DFT results

Crystal	Symmetry	Case	Theory	Remark	Result	measured
barium iron tungsten oxide Ba₄Fe₆WO₁₆	C2	-	DFT-r2SCAN	-	net magnetization 0.00 μ_B/atom	-
InP (indium(III) phosphide)	-	-1% (001) biaxial strain	DFT-PBEsol	without LO-TO splitting	maximum zone-center phonon frequency (no LO-TO splitting) 304 cm-1	InP (F-43m): highest zone-centre phonon 304 cm⁻¹ (at room temperature, by Raman scattering, on a single crystal)
w-boron nitride	-	-	GW (G₀W₀@PBE)	-	calculated energy gap 6.82 eV	BN (phase not stated): band gap 6.4 eV (300 K, indirect)
LaOs4Sb12	Im-3	at 2 GPa	PET-OMAD-S (machine-learned potential)	-	cell volume per atom 23.2 Å³ per atom	-
bismuth indium oxide BiIn₃O₆	R3	(112̄0) biaxial strain, ε∥ = +2%, ε⊥ = 0	DFT-PBEsol	-	⟨dNN⟩ 2.186 Å; shortest center-to-vertex distance in the O coordination polyhedron 2.143 Å; longest O–neighbour distance in the first coordination sphere 2.458 Å	-
MgSiP₂ (magnesium silicon phosphide)	Pna2₁	-	HSE06@PBE	-	calculated energy gap 2.56 eV	MgSiP2 (chalcopyrite, I-42d): band gap 2.03 eV
HfSnTe3S	Pm	-	optB86b-vdW	-	calculated energy gap 0.00 eV	-
GeNi₄Si₃Ti₄	Pm	under an applied pressure of 8 GPa	DFT-PBEsol	-	longest Ge–neighbour distance in the first coordination sphere 2.598 Å; dilatation ΔV/V -3.945 %	-
LaLiO₇Sb₂	I4̄m2	-	DFT (LDA)	-	calculated energy gap 0.28 eV	-
Au2SnS3	Imm2	-	PET-MAD-S 1.6 (machine-learned potential)	-	formation energy -0.13 eV atom⁻¹	-
lithium barium arsenide LiBaAs	P6̄m2	+2.4% (0001) biaxial strain	DFT-PBEsol	without LO-TO splitting	maximum zone-center phonon frequency (no LO-TO splitting) 327 cm-1	-
InTaO₄ (indium tantalate)	Cmmm	+1% (100) biaxial strain	DFT-PBE	-	unit cell dimension a 6.807 Å; lattice parameter b 7.168 Å; c-axis lattice parameter 3.197 Å; crystallographic density Dx 7.658 g/cm3; ⟨dNN⟩ 2.027 Å; shortest center-to-vertex distance in the In coordination polyhedron 2.142 Å	-
Re3Ir	I4/mmm	+2% biaxial strain in the (001) plane	DFT-r2SCAN	-	calculated energy gap 0.00 eV	-
TiNbCo₄ intermetallic	F4̄3m	-	PET-MAD-S 1.6 (machine-learned potential)	-	cell volume per atom 12.1 Å³ per atom	-
hafnium tungsten oxide HfW₃O₈	C2/m	-	DFT-PBEsol	-	average of the 6 shortest interatomic distances from the W site 2.014 Å	-
MoSSe	P6̄m2	-2.4% axial strain in the [11̄00] direction	GW (G₀W₀@PBEsol)	-	calculated direct gap Eg,dir 1.508 eV	-